According to PW91, the (11-20) surface of NiCo2Ge2 (space group P3m1) (3.8 Å film) (remark: doubtful: it includes the strain energy of another functional's geometry) has an E_surf of 1.45 J/m^2.
According to DFT-PBE, a (010) slab of PtSi₂Ti (about 9 Å thick (on the ordered crystal's own axes), with Al for the outermost Si) has a vacuum work function of 4.52 eV.
At the rev-vdW-DF2 level, a sheet of MoO2Br2 (space group Cc) (2 layers) shows an electron affinity (EA) of 5.91 eV.
At the DFT-PBEsol level, a (101̄0) slab of NW (space group P6₃/mmc) (9.8 Å film) shows an E_surf of 2.34 J/m^2.
According to DFT-PBEsol, AlGa₄Sb₅ (space group R3m) has an average volume per atom of 28.7 A^3/atom.
At the r2SCAN+D3(BJ) level, S₃TeW₂ (space group Pmc2₁) shows a lattice parameter a of 3.257 Å, a b-axis length of 5.605 Å, a lattice parameter c of 13.12 Å, a calculated density of 8.201 g cm⁻³, a mean nearest-neighbor separation of 2.455 Å and an average interlayer distance d of 6.561 Å.
When TiO2 (rutile, P42/mnm) is measured, the mean surface energy is 2.2 J/m² (calorimetry). According to DFT (LDA), a (1 0 0) slab of O₂Ti(B) (space group C2/m) (5.8 Å film) has an E_surf of 0.64 J/m^2.
As measured, bulk SSeZr (alloy, P-3m1) has a band gap of 1.32 eV (optical absorption). According to DFT-r2SCAN, a freestanding sheet of SSeZr (space group P3m1) (3 layers) has a calculated band gap of 0.92 eV.
According to DFT-PBEsol, an As-for-Si substitution (As_Si) in Si₂Sr (space group P4₁32) (1 in 16) has a substitutional energy of -0.09 eV.
According to DFT-PBEsol, a (1 0 0) slab of InNi₂Sb (space group Pmn2₁) (3.8 Å film) has an E_surf of 1.11 J/m^2.
According to PET-OMAD-S (machine-learned potential), B₂NP (space group P3m1) has a B_0 of 214 GPa.
At the DFT-PBE level, GaInO₃ (space group Pna2₁) shows an avg. distance from Ga to its 6 NNs of 2.040 Å.
At the DFT (LDA) level, a (112̄0) slab of CoGeNiSi₃ (about 8 Å thick) shows a vacuum work function of 4.97 eV.
At the DFT-r2SCAN level, the (110) surface of IrCoCdSi (space group P4mm) (8.0 Å film) shows an average DOS within approximately ±0.2 eV of the Fermi level of 0.413 states/eV per atom, a spin polarisation of the electronic states near the Fermi level of -10.45 % and a maximum local spin moment of 1.156 μ_B.
At the MACE-MPA-0+D3(BJ) (machine-learned potential) level, a Pb-for-Ga substitution (Pb_Ga) in GaInN₂ (space group R3m) (1 in 7) shows a substitutional energy of 2.47 eV.
At the DFT (LDA) level, In₃PSb₂ (space group P3m1) shows a ΔH_f of -0.09 eV atom⁻¹.